Simulation summary

Within r2SCAN meta-GGA, Ruddlesden-Popper Ba₂ZrO₄ (I4/mmm) is found to have a unit-cell edge length a of 4.197 Å, a cell length c of 13.47 Å, a ρ of 6.017 g/cm³, a mean nearest-neighbour (NN) spacing of 2.256 Å and an average Ba nearest-neighbor distance of 2.630 Å. In the lab, it shows a = 4.205, c = 13.587 Å (diffraction).

The (110) surface of InBi (F-43m) (9.7 Å film) was studied in GGA-PBE, where its theoretical band gap equals 0.17 eV.

the Mn₃FeTe₄(101̄0) surface (P3̄m1) (7.1 Å thick film) was studied in optB88-vdW, where its net magnetic moment μ equals 1.61 Bohr magnetons per atom.

Within r2SCAN meta-GGA, BaSc₄Si₃ (P4/mmm) is found to have a unit-cell edge length a of 4.587 Å and a cell length c of 9.123 Å.

Within r2SCAN meta-GGA, the (010) surface of WMoSi4 (P21/m) (4.6 Å film) is found to have a work function Φ of 4.41 eV.

The (010) surface of BiVN2F2 (Cmmm) (11.3 Å film) was studied in DFT-LDA, where its net magnetic moment μ equals 0.11 Bohr magnetons per atom.

the calcium iodide(001) surface (Pnnm) (9.1 Å thick film) was studied in r2SCAN meta-GGA, where its E_vac − E_VBM equals 6.52 eV.

Within GGA-PBEsol, the In₃P₂As(100) surface (I4/mmm) (3.9 Å thick film) (remark: doubtful) is found to have a density of states within about 0.2 eV of the Fermi energy of 0.344 states/eV per atom.

Within MS2, a neutral missing Ge atom (next to 3 Pb and 1 Si) in PbSiGe₂ (R3m) (supercell of 28 atoms) is found to have a density of states within about 0.4 eV of the Fermi energy of 0.238 states/eV per atom.

TaNbRu2 (P4/mmm) was studied in r2SCAN+rVV10, where its density of states within about 0.2 eV of the Fermi energy equals 0.802 states/eV per atom and its mean Fermi speed equals 4.212 10⁵ m/s.

Within GGA-PBEsol, Al₂InGa₃AsN₅ (P3) is found to have a relative permittivity εr (electronic contribution, averaged over directions) of 7.140 and a long-wavelength index of refraction (isotropic average) of 2.672.

A substitutional Cl impurity at the S site (next to 2 Sn and 1 Ta) in TaSnS₂Se₂ (Pm) (1 out of 8) was studied in PBE+D3(BJ), where its unit-cell edge length a equals 5.824 Å, its b-axis length equals 3.613 Å, its cell length c equals 6.685 Å, its doped-site bond distance d_avg, averaged over the 3 nearest neighbours equals 2.770 Å and its ΔV/V (per-atom volumes) equals 1.853 %.

the L10 AuCu(110) surface (8.1 Å thick film) was studied in DFT-LDA, where its density of states within about 0.2 eV of the Fermi energy equals 0.319 states/eV per atom.

Within GGA-PBE, an ultrathin sheet of ordered Sb₂S₁.₅Te₁.₅ (remark: doubtful) is found to have an EA of 4.19 eV.

Within GGA-PBEsol, Fe₃Co₂Ni₇ (Pmm2) is found to have a density of states within about 0.4 eV of the Fermi energy of 0.837 states/eV per atom, a spin polarization near the Fermi level of -50.78 % and a largest atomic spin magnetic moment of 2.821 μ_B.

Cd₂HgS₂Se (P3m1) was studied in GGA-PBE, where its unit-cell edge length a equals 4.277 Å and its cell length c equals 20.93 Å.

An ultrathin sheet of zirconium nitride chloride (R3̄m) (2-layer) was studied in r2SCAN meta-GGA, where its theoretical band gap equals 2.12 eV. As measured, bulk ZrNCl (R-3m) has a band gap of 3.0 eV.

Si3CGe2 (Imm2) was studied in GGA-PBE, where its atomic volume equals 17.4 Å³/atom.

AlB2N3 (Cmc21) was studied in GGA-PBEsol, where its highest Γ-point phonon frequency of the simulation cell equals 996.1 cm-1 and its formation energy referenced to the P63mc phases of AlN and BN equals 150.2 meV per atom.

the W₂CoB₂(100) surface (Immm) (9.5 Å thick film) was studied in DFT-LDA, where its work function Φ equals 5.04 eV.

Within DFT-LDA, CuAu-ordered InGaP2 (P-4m2) is found to have a theoretical band gap of 0.79 eV. Experiment gives Ga0.5In0.5P (alloy, F-43m) a band gap of 1.9 eV (298 K, direct, random alloy (disordered Ga/In)).

the NiAuSn₈(010) surface (C222) (17.5 Å thick film) was studied in GGA-PBE, where its work function Φ equals 4.04 eV.

Within HSE06 hybrid DFT, the PbSnSSe(112̄0) surface (R3m) (6.4 Å thick film) is found to have a theoretical smallest valence-to-conduction band gap at the same k-point of 1.247 eV.

the Al₂CS(112̄0) surface (R3m) (8.6 Å thick film) was studied in HSE06 hybrid DFT, where its theoretical band gap equals 1.33 eV.